Within hybrid DFT (HSE06), SrP$_2$ (No. 14) is found to have a calculated lowest direct bandgap of 1.70 eV and a calculated band gap including spin-orbit coupling of 1.43 eV. In experiments on it, the smallest direct gap is 1.5 eV (UV-vis spectroscopy) and the band gap is 1.3 eV (UV-vis spectroscopy).
LiAgMgF$_4$ (No. 74) was studied in DFT (r2SCAN), where its calculated lowest direct bandgap equals 2.78 eV.
Li$_{12}$Mo$_5$O$_{17}$ (No. 2) was studied in hybrid DFT (HSE06), where its calculated lowest direct bandgap equals 1.51 eV.
Within hybrid DFT (HSE06), SrCeCuSe$_2$S (No. 63) is found to have a calculated lowest direct bandgap of 2.31 eV.
Within hybrid DFT (HSE06), SrCu(HF$_2$)F$_4$ (No. 2) is found to have a calculated lowest direct bandgap of 4.00 eV and a calculated band gap including spin-orbit coupling of 3.91 eV.
LiAcSbH (P3m1) was studied in hybrid DFT (HSE06), where its calculated lowest direct bandgap equals 1.97 eV, its calculated band gap including spin-orbit coupling equals 1.89 eV and its calculated minimum direct band gap with spin-orbit coupling equals 1.89 eV.
LaZnNiFeO$_6$ (No. 8) was studied in hybrid DFT (HSE06), where its calculated lowest direct bandgap equals 0.82 eV.
Within hybrid DFT (HSE06), TlOsH$_2$Br$_8$ (No. 12) is found to have a calculated lowest direct bandgap of 1.24 eV.
Cs2NpI5Br (I4mm) was studied in hybrid DFT (HSE06), where its calculated lowest direct bandgap equals 2.25 eV.
C$_7$H$_{10}$NO$_6$P (No. 2) was studied in r2SCAN+rVV10, where its calculated lowest direct bandgap equals 3.92 eV.
Within hybrid DFT (HSE06), Tl2In3I5 (C2/m) is found to have a calculated lowest direct bandgap of 1.86 eV, a calculated band gap including spin-orbit coupling of 1.70 eV and a calculated minimum direct band gap with spin-orbit coupling of 1.70 eV.
La$_6$O$_8$Se (No. 148) was studied in hybrid DFT (HSE06), where its calculated lowest direct bandgap equals 4.69 eV and its calculated band gap including spin-orbit coupling equals 4.47 eV.
Within hybrid DFT (HSE06), TlPuGeO$_5$ (No. 2) is found to have a calculated lowest direct bandgap of 1.98 eV.
Within hybrid DFT (HSE06), Li$_4$ScF$_7$ (No. 216) is found to have a calculated lowest direct bandgap of 9.65 eV and a calculated band gap including spin-orbit coupling of 9.62 eV.
SrHf$_2$F$_{10}$ (No. 15) was studied in hybrid DFT (HSE06), where its calculated lowest direct bandgap equals 9.04 eV, its calculated band gap including spin-orbit coupling equals 9.02 eV and its calculated minimum direct band gap with spin-orbit coupling equals 9.02 eV.
K$_3$SnSb$_3$ (No. 8) was studied in r2SCAN+rVV10, where its calculated lowest direct bandgap equals 0.12 eV and its calculated band gap including spin-orbit coupling equals 0.00 eV.
Within hybrid DFT (HSE06), inverse spinel Zn$_2$SnO$_4$ (No. 74) is found to have a calculated lowest direct bandgap of 2.82 eV, a calculated band gap including spin-orbit coupling of 2.82 eV and a calculated minimum direct band gap with spin-orbit coupling of 2.82 eV.
Within hybrid DFT (HSE06), C$_{12}$H$_{10}$BiCl$_3$N$_2$ (No. 2) is found to have a calculated lowest direct bandgap of 3.18 eV, a calculated band gap including spin-orbit coupling of 3.12 eV and a calculated minimum direct band gap with spin-orbit coupling of 3.18 eV.
NaInP2O7 (C2) was studied in hybrid DFT (HSE06), where its calculated lowest direct bandgap equals 6.16 eV and its calculated band gap including spin-orbit coupling equals 5.87 eV.
C$_2$H$_6$ClN$_5$ (No. 19) was studied in hybrid DFT (HSE06), where its calculated lowest direct bandgap equals 5.14 eV and its calculated band gap including spin-orbit coupling equals 5.06 eV.
Within hybrid DFT (HSE06), C$_{11}$H$_{15}$N$_3$O$_3$ (No. 2) is found to have a calculated lowest direct bandgap of 3.80 eV and a calculated band gap including spin-orbit coupling of 3.80 eV.
Within DFT (r2SCAN), Li$_3$Ce$_2$AgSe$_6$ (No. 12) is found to have a calculated lowest direct bandgap of 0.71 eV.
Within hybrid DFT (HSE06), C$_{15}$H$_{12}$N$_2$OS (No. 2) is found to have a calculated lowest direct bandgap of 3.71 eV and a calculated band gap including spin-orbit coupling of 3.59 eV.
Within hybrid DFT (HSE06), AgCuZrSe$_3$ (No. 11) is found to have a calculated lowest direct bandgap of 1.07 eV and a calculated band gap including spin-orbit coupling of 0.88 eV.